Simulation summary

As2Se3 in C2/m, +1.5% biaxial strain in the (100) plane
functional: MACE-MPA-0+D3(BJ) (machine-learned potential)
volume: 24.8 Å^3/atom
experiment: unstrained As2Se3 (C2/m): volume 23.13 Å³/atom (diffraction)

tetragonal ordered Ge0.5Si0.5C in P-4m2, No. 115
functional: LDA
volume: 10.9 Å^3/atom